{"formula": "AlGaIn4N6", "sg": "P3m1, No. 156", "xc": "PBE", "mh* (harmonic average over directions) [m0]": 0.177}
{"formula": "CrTe2", "case": "ultrathin sheet", "xc": "HSE06", "remark": "not the ground state", "net magnetization [μ_B/atom]": 0.97}
{"formula": "Al2Mg3N4", "sg": "C2/c, No. 15", "case": "ε_[001] = +1.5%, uniaxial", "xc": "PBE0", "theoretical band gap Eg [eV]": 4.54}
{"formula": "TaSc", "sg": "P4/mmm, No. 123", "xc": "LDA", "density of states N(E) averaged over approximately EF ± 0.2 eV [states/eV per atom]": 1.311}
{"formula": "Ag", "sg": "Fm-3m", "xc": "optB88-vdW", "polycrystalline Poisson's ratio ν (Hill average)": 0.368, "aggregate compressional wave velocity VP [km/s]": 3.543, "vt (polycrystal) [km/s]": 1.621, "Debye temperature from elastic wave velocities [K]": 206.6, "experimental value": "Poisson's ratio 0.367 (fcc), longitudinal speed of sound 3.65 km/s (isotropic), transverse speed of sound 1.61 km/s (polycrystal, 295 K), Debye temperature 215 K (representative value)"}
{"formula": "ScGe2SbS5", "sg": "P3m1, No. 156", "xc": "LDA", "electron band mass [m0]": 0.78}
{"formula": "ordered Ga0.5Al0.5P", "sg": "P-4m2, No. 115", "case": "ε_[001] = -0.75%, uniaxial", "xc": "PBEsol", "wavenumber of the lowest-lying optical phonon at the Brillouin zone centre (negative if imaginary) [1/cm]": 116.3, "mean electronic dielectric constant ε∞": 9.454, "zero-frequency electronic refractive index (directional average)": 3.075}
{"formula": "NbO2", "sg": "I41/a", "case": "-0.75% biaxial strain in the (001) plane", "xc": "PBEsol", "theoretical direct gap Eg,dir [eV]": 0.401}